{"formula": "MnV", "sg": "Pm-3m", "xc": "DFT (LDA)", "cell volume per atom [A^3/atom]": 11.2, "experiment": "volume = 12.19 Å³/atom (diffraction)"}
{"formula": "SiC", "sg": "P3m1, No. 156", "xc": "GW (G₀W₀@PBE)", "calculated direct band gap [eV]": 3.807, "experiment": "SiC (3C, F-43m): smallest direct gap = 6.0 eV (298 K)"}
{"formula": "Cd2PbSe3", "sg": "I-4m2, No. 119", "xc": "MS2", "cell volume per atom [A^3/atom]": 31.8}
{"formula": "RuIr2VO8", "sg": "Cmm2, No. 35", "xc": "PET-OMat-S (machine-learned potential)", "cell volume per atom [A^3/atom]": 10.8}
{"formula": "beta-brass (CuZn)", "xc": "PET-OMAD-S (machine-learned potential)", "remark": "without LO-TO splitting", "top zone-centre optical mode [cm-1]": 205}
{"formula": "Ta2Se5", "sg": "Cmmm, No. 65", "xc": "DFT-PBE", "cell volume per atom [A^3/atom]": 28.7}
{"formula": "KNaWCl6", "sg": "F-43m, No. 216", "xc": "DFT-PBEsol", "DOS within ~0.2 eV of EF [states/eV per atom]": 0.998}
{"formula": "Al3N2P", "sg": "P3m1", "xc": "MACE-MPA-0 (machine-learned potential)", "remark": "without LO-TO splitting", "top zone-centre optical mode [cm-1]": 707}
{"formula": "hexagonal CoNiP", "sg": "P-62m", "xc": "DFT-PBE", "remark": "doubtful", "DOS within ~0.2 eV of EF [states/eV per atom]": 0.561}
{"formula": "gamma-Ca2SiO4", "case": "ε_biax = +1.2% in the (010) plane", "xc": "DFT-PBEsol", "cell volume per atom [A^3/atom]": 13.8, "experiment": "unstrained Ca2SiO4 (Pnma): volume = 13.72 Å³/atom (diffraction)"}
{"formula": "SbSe3", "sg": "P4/mmm", "case": "+1.8% shear strain between [001] and [100]", "xc": "DFT-PBEsol", "remark": "doubtful", "average band velocity magnitude at EF [10⁵ m/s]": 10.57}
{"formula": "CaCuOS", "sg": "Pmmm", "case": "at 1.5 GPa", "xc": "DFT-PBE", "longest Cu–neighbour distance in the first coordination sphere [Å]": 2.218, "(V − V0)/V0 [%]": -2.111}
{"formula": "cristobalite-type BAsO4", "sg": "I-4", "case": "+1% uniaxial strain along [110]", "xc": "DFT-PBE", "softest optical mode frequency at q = 0 (negative if unstable) [cm-1]": 195.6}
{"formula": "AlGaO3", "sg": "R32", "xc": "revPBE", "cell volume per atom [A^3/atom]": 9.6}
{"formula": "Pb3Si", "sg": "P-4m2, No. 115", "xc": "DFT-PBE", "formation enthalpy [eV per atom]": 0.36}
{"formula": "HfSiO4", "sg": "F-43m, No. 216", "case": "ε_biax = -0.8% in the (001) plane", "xc": "DFT-PBE", "softest optical mode frequency at q = 0 (negative if unstable) [cm-1]": 28.17, "one-third of the trace of the high-frequency dielectric tensor": 2.233, "direction-averaged n(0)": 1.494, "birefringence Δn (ne − no)": 0.010, "experiment": "unstrained HfSiO4 (phase not stated): electronic permittivity = 3.8"}
{"formula": "InGaN2", "sg": "R3m", "xc": "PET-MAD-S 1.6 (machine-learned potential)", "cell volume per atom [A^3/atom]": 13.5}
{"formula": "B31 MnP", "case": "uniaxial strain ∥ [010]: +3%", "xc": "DFT-PBE", "cell volume per atom [A^3/atom]": 12.1, "experiment": "unstrained MnP (Pnma): volume = 12.34 Å³/atom (diffraction)"}
{"formula": "TaNbRu2", "sg": "P4/mmm", "case": "-2.4% biaxial strain in the (001) plane", "xc": "PET-OMat-S (machine-learned potential)", "strain energy [meV per atom]": 18.15, "mean in-plane stress σ∥ (positive = tensile) [GPa]": -7.623}
{"formula": "SnPtSe4", "case": "sheet, on the lattice of SnPtS4", "xc": "HSEsol", "calculated direct band gap [eV]": 1.781}
{"formula": "YOI", "sg": "P4/nmm, No. 129", "xc": "MACE-MPA-0+D3(BJ) (machine-learned potential)", "cell volume per atom [A^3/atom]": 23.9}
{"formula": "PbSrNb2O6", "sg": "I-42m", "xc": "DFT-PBE", "DOS within ~0.2 eV of EF [states/eV per atom]": 0.330}
{"formula": "PdMg", "sg": "P4/mmm, No. 123", "xc": "DFT-PBE", "remark": "doubtful", "average band velocity magnitude at EF [10⁵ m/s]": 6.965}
{"formula": "Au2BrI", "sg": "Amm2, No. 38", "case": "ε_biax = -2% in the (010) plane", "xc": "PBE+D3(BJ)", "electronic DOS g(EF) [states/eV per atom]": 0.081, "mean in-plane stress σ∥ (positive = tensile) [GPa]": -2.948}
{"formula": "Hf2SiGe3N8", "sg": "Cm, No. 8", "xc": "PET-OMAD-S (machine-learned potential)", "cell volume per atom [A^3/atom]": 10.8}
{"formula": "normal spinel MgGa2O4", "case": "ε_biax = +2% in the (001) plane", "xc": "PET-OMAD-S (machine-learned potential)", "cell volume per atom [A^3/atom]": 10.6}
{"formula": "SnGe", "sg": "Pmma, No. 51", "xc": "DFT-PBE", "DOS within ~0.4 eV of EF [states/eV per atom]": 0.119}
{"formula": "Ge3SiO8", "sg": "Cmmm, No. 65", "case": "ε_biax = +1% in the (001) plane", "xc": "DFT-PBEsol", "softest optical mode frequency at q = 0 (negative if unstable) [cm-1]": 169.7, "one-third of the trace of the high-frequency dielectric tensor": 4.160, "direction-averaged n(0)": 2.040}
{"formula": "Au4InBi", "sg": "R3, No. 146", "case": "uniaxial ε_[0001] = +3%, ε⊥ = 0", "xc": "DFT-PBEsol", "remark": "doubtful", "strain energy [meV per atom]": 6.995}
{"formula": "GaAlN2", "sg": "R3m", "case": "+1% biaxial strain in the (11-20) plane", "xc": "PBE+D3(BJ)", "calculated direct band gap [eV]": 2.548}
{"formula": "WMo2VSe8", "sg": "Pm, No. 6", "xc": "PBE+D3(BJ)", "DOS within ~0.4 eV of EF [states/eV per atom]": 0.358}
{"formula": "TiRh3Al6", "sg": "Amm2", "case": "at 5 GPa", "xc": "DFT (r2SCAN)", "DOS within ~0.2 eV of EF [states/eV per atom]": 0.522}